At the HSE06@PBE level, ordered W₀.₅Mo₀.₅Te₂ (P6̄m2, No. 187) (at p = 4 GPa) shows a theoretical direct gap E_g,dir of 1.358 eV. According to HSE06@PBE, C1 O4 Si1 (P2₁, No. 4) has a theoretical energy band gap of 8.47 eV. According to r²SCAN, As1 I1 N1 Na1 (R3m, No. 160) has a theoretical energy band gap of 0.47 eV. Measurements on RbCl (Fm-3m) find a volume of 35.60 Å³/atom (diffraction). At the PBE+D3(BJ) level, rocksalt rubidium chloride (Fm3̄m, No. 225) shows a mean atomic volume of 35.7 Å³ per atom. As measured, PtAs2 (Pa-3) has a band gap of 0.8 eV (polycrystal, thermal gap, approximate, sintered sample, from 700-1000 K data, resistivity vs temperature). At the HSE06+D3(BJ)-ATM level, pyrite-type platinum diarsenide shows a theoretical energy band gap of 0.73 eV. At the GGA-PBE level, Bi1 La1 O6 Ti1 (P312, No. 149) shows a theoretical direct gap E_g,dir of 1.797 eV. At the GGA-PBEsol level, Al1 Mo6 Pt1 (Pm3̄, No. 200) shows an incompressibility of 267 GPa. At the revPBE level, Ba1 O6 Sn1 Sr1 Zr1 (F4̄3m, No. 216) (uniaxial strain ∥ [001]: +1.5%) shows a theoretical direct gap E_g,dir of 4.261 eV. At the WC level, C2 Ca1 In2 (P2/m, No. 10) shows an incompressibility of 78 GPa. According to SevenNet-l3i5 (machine-learned potential), Sn3 Th5 (P6₃/mcm, No. 193) has an elastic stiffness coefficient c44 of 13.02 GPa, a ν_H of 0.376, a polycrystalline longitudinal sound velocity of 2.975 km/s, a polycrystalline shear wave velocity of 1.328 km/s and an elastic Debye temperature θ_D of 141.9 K. According to HSE, Ge2ZrTiO6 (R3m) (-2.4% uniaxial strain along [0001]) has a theoretical direct gap E_g,dir of 3.802 eV. According to MACE-MPA-0 (machine-learned potential), Cr1 Ge1 Nb1 (P6̄2m, No. 189) has a formation energy of -0.28 eV per atom.